formula & space group & theory & bulk elastic modulus [GPa] & measured \\
\hline
As4 Cu3 H1 Na5 O16 & P1 & r2SCAN+U & 67 & - \\
Mn5 Na4 O12 & C2 & r²SCAN & 92 & - \\
alpha-MnMoO4-type chromium orthovanadate & - & r²SCAN & 164 & CrVO4 (CrVO4-type, Cmcm): bulk modulus = 63 GPa \\
Ir3 Sm3 Zn1 & Cmcm & r²SCAN & 119 & - \\
CaCu2O3 & Cmmm & r2SCAN+U & 120 & - \\
Ge1 In1 Ni2 & P2$_{1}$/m & r²SCAN & 124 & - \\
perovskite YRuO$_{3}$ & - & r²SCAN & 205 & - \\
Er2Ti2O7 & Fd-3m & r²SCAN & 211 & bulk modulus = 220 GPa (cubic pyrochlore, powder, high-pressure XRD equation of state) \\
O10 P2 Sr1 V2 & Fdd2 & r2SCAN+U & 117 & - \\
Co1 Cu3 Dy4 & Pmm2 & r²SCAN & 71 & - \\
ordered HgTe$_{0.2}$Se$_{0.8}$ & P3m1 & r2SCAN+rVV10 & 50 & - \\
gadolinium disulfide & P2$_{1}$/c & r²SCAN & 83 & - \\